Calculated properties

Task: estimate the DFT-PBEsol result for Si$_{3}$Ge$_{2}$Sn (space group I$\bar{4}$m2) (-2.4% uniaxial strain along [001]).
Answer: calculated energy gap 0.00 eV

When unstrained Fe2CoSi (F-43m) is measured, the saturation moment per atom is 1.3 μB (polycrystal, 1.8 K, SQUID magnetometry).
Task: estimate the PBEsol+SOC result for inverse Heusler Fe2CoSi (space group F-43m) (+1.5% biaxial strain in the (001) plane, other dimensions held).
Answer: net spin moment 1.23 μB/atom

Q: What does hybrid DFT (HSE06) give for PdCuNiSn2 (space group P3m1)?
A: The lowest q = 0 optical phonon frequency ν$_{opt}$ (minus sign if imaginary) is 87.69 cm^-1.

Task: estimate the SevenNet-0 (machine-learned potential) result for intermetallic Ti$_{3}$Mn$_{2}$Pd (space group P4/mmm).
Answer: lowest q = 0 optical phonon frequency ν$_{opt}$ (minus sign if imaginary) 89.59 cm^-1

Q: What does DFT-PBEsol give for InSbTe$_{4}$ (space group C2/m)?
A: The bulk modulus K is 54 GPa.

Q: What does DFT-PBEsol give for MgHgS$_{2}$ (magnesium mercury sulfide) (space group Cm)?
A: The static relative permittivity is 17.7.

Task: estimate the hybrid DFT (HSE06) result for CaSO2 (space group Aea2).
Answer: volume per atom 14.4 Å³/atom

Task: estimate the DFT-PBEsol result for TiZn$_{2}$Ge (titanium zinc germanide) (space group P4/mmm) (on the lattice of HfZn2Ge).
Answer: ρ$_{ab}$ (phonon-limited, 300 K) 13.64 micro-ohm cm, phonon-limited resistivity along the c axis at 300 K 16.79 micro-ohm cm, electron-phonon coupling strength λ 0.284 and electron mean free path (EMFP) at 300 K 9.758 nm

Task: estimate the PBEsol+DMFT result for intermetallic YPd$_{2}$Al (space group P6$_{3}$/mmc) (+3.38% shear strain between [11-20] and [1-100]).
Answer: largest screened d-shell local moment in the paramagnetic phase 0.000 μ_B, largest instantaneous d-electron local moment 0.719 μ_B and quasiparticle mass enhancement 1.006

Task: estimate the hybrid DFT (HSE06) result for Sr6SiGeO2 (space group Imm2).
Answer: calculated energy gap 0.61 eV

Q: What does TASK give for Sn$_{5}$ZnS$_{3}$Se$_{3}$ (space group R3)?
A: The harmonic mean of the directional hole effective masses is 0.393 m_e.

Q: What does DFT (LDA) give for Hf$_{2}$Cl$_{4}$IBr$_{3}$ (space group P1) (remark: doubtful: it includes the strain energy of another functional's geometry)?
A: The heat of formation is -1.82 eV per atom.